Simulation summary

[DFT-PBEsol] copper gallium telluride (CuGaTe₂) (space group #166): atomic volume = 21.8 A^3/atom
[DFT-PBEsol] MnPt5 (space group Cmmm): atomic volume = 14.7 A^3/atom
[DFT-PBEsol] CrB-type vanadium monoboride, +2.4% biaxial strain in the (100) plane: atomic volume = 9.2 A^3/atom [measured: unstrained VB (Cmcm): volume 9.16 Å³/atom (295 K, diffraction)]
[MS0] RbSiH₂ (space group #5): atomic volume = 24.7 A^3/atom
[HSE12] Ti2V3Ni (space group R-3m): atomic volume = 13.8 A^3/atom
[PBEsol+D3] BSi₂P (space group #122), at 8 GPa: atomic volume = 14.4 A^3/atom
[PET-OMat-S (machine-learned potential)] CoPt8 (space group I4/mmm): atomic volume = 15.2 A^3/atom
[DFT-PBEsol] ZrSnO₄ (zirconium tin oxide) (space group #65): atomic volume = 12.5 A^3/atom
[PBEsol+U] stannite CZTSe, -1.6% uniaxial strain along [110]: atomic volume = 22.4 A^3/atom [measured: unstrained Cu2ZnSnSe4 (I-42m): volume 22.93 Å³/atom (diffraction)]
[DFT-PBEsol] Ag2HgGeTe4 (space group I-4), +1.5% biaxial strain in the (001) plane: atomic volume = 31.5 A^3/atom
[PET-OMat-S (machine-learned potential)] ZrTaV₂Ge₂ (zirconium tantalum vanadium germanide) (space group #99): atomic volume = 16.2 A^3/atom
[mBEEF] Ca₄PAsBr₂ (space group #10): atomic volume = 28.6 A^3/atom
[DFT (r2SCAN)] ordered Mg₀.₅Cd₀.₅O (space group #160), at 8 GPa: atomic volume = 13.1 A^3/atom
[hybrid DFT (HSE06)] Sc-Pt-Rh compound ScPtRh₂ (space group #123), at 10 GPa: atomic volume = 14.3 A^3/atom
[DFT-PBEsol] ordered Mg₀.₈Zn₀.₂O (space group #71), at 8 GPa: atomic volume = 9.0 A^3/atom
[PET-MAD-S 1.6 (machine-learned potential)] AgCu₂I₄ (silver copper iodide) (space group #111): atomic volume = 32.3 A^3/atom
[hybrid DFT (HSE06)] L12 TiRh₃: atomic volume = 13.7 A^3/atom [measured: volume 13.96 Å³/atom (diffraction)]
[r²SCAN+SOC] Nb₃AlC₂ (niobium aluminum carbide) (space group #194): atomic volume = 13.4 A^3/atom
[rev-vdW-DF2] Cs₃Au₃P₂ (cesium gold phosphide) (space group #166), +2.25% uniaxial strain along [11-20]: atomic volume = 32.6 A^3/atom
[hybrid DFT (HSE06)] NbAu5 (space group Cmmm), -2.4% uniaxial strain along [001]: atomic volume = 17.5 A^3/atom
[DFT (r2SCAN)] Ti2In (space group Cmcm), -1.5% biaxial strain in the (001) plane: atomic volume = 18.0 A^3/atom
[MS1] Ca2SeTe (space group R-3m): atomic volume = 30.0 A^3/atom
[DFT (LDA)] AuTlBr₄ (gold thallium bromide) (space group #12), -0.75% biaxial strain in the (010) plane: atomic volume = 29.1 A^3/atom
[HSE12] In₄GaPAs₄ (space group #160): atomic volume = 26.6 A^3/atom